{"formula": "1T-NbSe₂", "sg": "P-3m1", "case": "-3% (0001) biaxial strain, out-of-plane dimension fixed", "xc": "PBE+D3(BJ)", "remark": "without LO-TO splitting", "highest phonon wavenumber at q = 0 (without LO–TO splitting) [1/cm]": 323}
{"formula": "PtS₂", "sg": "P-3m1", "case": "+0.8% [1-100] uniaxial strain", "xc": "PBE+D3(BJ)", "remark": "without LO-TO splitting", "highest phonon wavenumber at q = 0 (without LO–TO splitting) [1/cm]": 331, "measured": "PtS2 (P-3m1): highest zone-centre phonon = 343 cm⁻¹ (film, Raman)"}
{"formula": "Ag₃AsO₄", "sg": "P-43n", "case": "lattice parameters set to Ag₃PO₄ values", "xc": "GGA-PBEsol", "remark": "without LO-TO splitting", "highest phonon wavenumber at q = 0 (without LO–TO splitting) [1/cm]": 756}
{"formula": "β-Sn₃N₄", "sg": "P6₃/m", "case": "biaxially strained by +2% in the (0001) plane", "xc": "PET-MAD-S 1.6 (machine-learned potential)", "remark": "without LO-TO splitting", "highest phonon wavenumber at q = 0 (without LO–TO splitting) [1/cm]": 726}
{"formula": "GeBi₄Te₇", "sg": "P-3m1", "case": "-1.5% [1-100] uniaxial strain", "xc": "GFN1-xTB (tight binding)", "remark": "without LO-TO splitting", "highest phonon wavenumber at q = 0 (without LO–TO splitting) [1/cm]": 196}
{"formula": "BAlNP", "sg": "R3m", "case": "+1% biaxial strain in the (0001) plane", "xc": "GGA-PBEsol", "remark": "without LO-TO splitting", "highest phonon wavenumber at q = 0 (without LO–TO splitting) [1/cm]": 851}
{"formula": "1T-NbTe₂", "sg": "P-3m1", "xc": "DFT-LDA", "remark": "without LO-TO splitting", "highest phonon wavenumber at q = 0 (without LO–TO splitting) [1/cm]": 260, "measured": "NbTe2 (monoclinic distorted 1T, C2/m): highest zone-centre phonon = 254.1 cm⁻¹ (Raman spectroscopy)"}
{"formula": "TlAu3O2", "sg": "P-3m1", "xc": "GGA-PBEsol", "remark": "without LO-TO splitting", "highest phonon wavenumber at q = 0 (without LO–TO splitting) [1/cm]": 550}
{"formula": "ZrSn₂SiO₈", "sg": "P3m1", "xc": "SevenNet-0 (machine-learned potential)", "remark": "without LO-TO splitting", "highest phonon wavenumber at q = 0 (without LO–TO splitting) [1/cm]": 1069}
{"formula": "SrMgI₄", "sg": "R-3m", "xc": "GGA-PBE", "remark": "without LO-TO splitting", "highest phonon wavenumber at q = 0 (without LO–TO splitting) [1/cm]": 258}
{"formula": "Sr₆CGeO₂", "sg": "Imm2", "xc": "MACE-MPA-0 (machine-learned potential)", "remark": "without LO-TO splitting", "highest phonon wavenumber at q = 0 (without LO–TO splitting) [1/cm]": 301}
{"formula": "W₃MoGeSi₇", "sg": "Imm2", "xc": "PET-OMat-S (machine-learned potential)", "remark": "without LO-TO splitting", "highest phonon wavenumber at q = 0 (without LO–TO splitting) [1/cm]": 416}